ZrCuSiAs-type LaZnAsO (space group P4/nmm); HSE06; calculated Eg 1.31 eV; vs lab value: band gap = 1.5 eV (tetragonal ZrCuSiAs-type, quoted from earlier work)
Zn₃Mo₂O₉ (space group P2₁/m); HSEsol; calculated Eg 4.67 eV
alpha-EuB₂O₄; HSE06; calculated Eg 2.47 eV
Mg₄ZnO₅ (space group C2/m); DD-RSH-CAM with spin-orbit coupling; calculated Eg 7.34 eV
Ba3Mo2O9 (space group R-3c); HSE06; calculated Eg 4.22 eV
Cu3AsSe4 (space group Pmn21); HSE06; calculated Eg 0.16 eV; vs lab value: Cu3AsSe4 (I-42m): band gap = 0.88 eV (298 K)
half-Heusler TiPdSn; DD-r2SCANH with spin-orbit coupling; calculated Eg 0.69 eV
CsErHgSe3 (space group Cmcm); HSEsol (remark: 4f levels left out); calculated Eg 2.29 eV
Zn₅Se₄S (space group I4̄); r2SCAN+rVV10; calculated Eg 2.02 eV; vs lab value: ZnS0.2Se0.8 (P63mc): band gap = 2.84 eV (nanostructure, UV-vis absorption edge)
Ba2Mg3H10 (space group C2/m); DD-r2SCANH with spin-orbit coupling; calculated Eg 5.08 eV
Ga₂GeTe (space group I4̄2d); HSE06; calculated Eg 1.13 eV
Mg₃Ag₃Ga₈ (space group Immm); r²SCAN; calculated Eg 0.00 eV